According to PET-OMat-S (machine-learned potential), SrSnSO$_6$ (space group P312, no. 149) has a volume per atom of 13.2 Å3/atom. According to OFR2, NiAl (nickel monoaluminide) (space group Pmmn, no. 59) has a volume per atom of 12.1 Å3/atom. Measurements on NiAl (Pm-3m) find a volume of 11.96 Å³/atom (diffraction). According to SevenNet-0 (machine-learned potential), Pd6Au2Zn3Cd (space group I4mm) (remark: doubtful: it relaxed to a cell whose proportions differ from the given one's by over 8%) has a volume per atom of 15.8 Å3/atom. At the LDA level, GeTe$_2$ (germanium ditelluride) (space group P$\bar{3}$m1, no. 164) shows a volume per atom of 26.6 Å3/atom. According to r²SCAN, NiAl5 (space group P-3m1) has a volume per atom of 14.7 Å3/atom. According to GGA-PBEsol, ordered YTa$_{0.5}$Nb$_{0.5}$Si (space group P$\bar{4}$m2, no. 115) has a volume per atom of 20.1 Å3/atom. According to LAK, Sc$_2$RuAgC (space group P4/mmm, no. 123) has a volume per atom of 16.9 Å3/atom. According to LDA, Mo$_3$Co (space group Pm$\bar{3}$n, no. 223) (remark: doubtful) has a volume per atom of 13.8 Å3/atom. According to HSE, VRu2Si (space group Fm-3m) (remark: not the ground state) has a volume per atom of 12.7 Å3/atom. According to r2SCAN+SOC, VTaRh$_6$ (space group P4/mmm, no. 123) has a volume per atom of 14.0 Å3/atom. According to r²SCAN, Ca$_2$PoTe (space group P4/mmm, no. 123) has a volume per atom of 33.7 Å3/atom. According to LDA, Hg$_2$Cd$_4$SeTe$_5$ (space group P3m1, no. 156) has a volume per atom of 31.9 Å3/atom. At the PET-MAD-S 1.6 (machine-learned potential) level, AlB$_3$P$_2$Sb$_2$ (space group Cmm2, no. 35) (at 12 GPa) shows a volume per atom of 15.3 Å3/atom. According to LDA, MgZrRhIn (space group F$\bar{4}$3m, no. 216) has a volume per atom of 17.8 Å3/atom. At the GGA-PBEsol level, rock-salt barium oxide (space group Fm$\bar{3}$m, no. 225) (+0.5% biaxial strain in the (001) plane) shows a volume per atom of 21.1 Å3/atom. At the GGA-PBEsol level, Ca2C3 (space group C2/m) shows a volume per atom of 14.2 Å3/atom. According to GGA-PBEsol, LaFeF$_6$ (space group Fm$\bar{3}$m, no. 225) (+0.8% biaxial strain in the (110) plane) has a volume per atom of 19.4 Å3/atom. At the r²SCAN level, V$_9$Ti$_2$Re (space group Cmmm, no. 65) shows a volume per atom of 13.9 Å3/atom. According to HSE, theta-tantalum nitride (space group P$\bar{6}$m2, no. 187) has a volume per atom of 10.7 Å3/atom. In experiments on it, the volume is 10.78 Å³/atom (diffraction). According to r2SCAN+D3(BJ)-ATM, TaAg$_2$Cu$_3$ (space group P4mm, no. 99) (at 4 GPa) has a volume per atom of 14.0 Å3/atom. At the SCAN+rVV10 level, ScZn2Ge (space group P4/mmm) shows a volume per atom of 15.9 Å3/atom. According to r²SCAN, RbInSe (space group Cmcm) (-1% uniaxial strain along [010]) has a volume per atom of 33.6 Å3/atom. According to GGA-PBEsol, GaAl$_2$As$_3$ (space group I$\bar{4}$m2, no. 119) (+1% uniaxial strain along [001]) has a volume per atom of 22.9 Å3/atom. According to r²SCAN, ordered In$_{0.5}$Ga$_{0.5}$ (space group P$\bar{6}$m2, no. 187) has a volume per atom of 22.6 Å3/atom.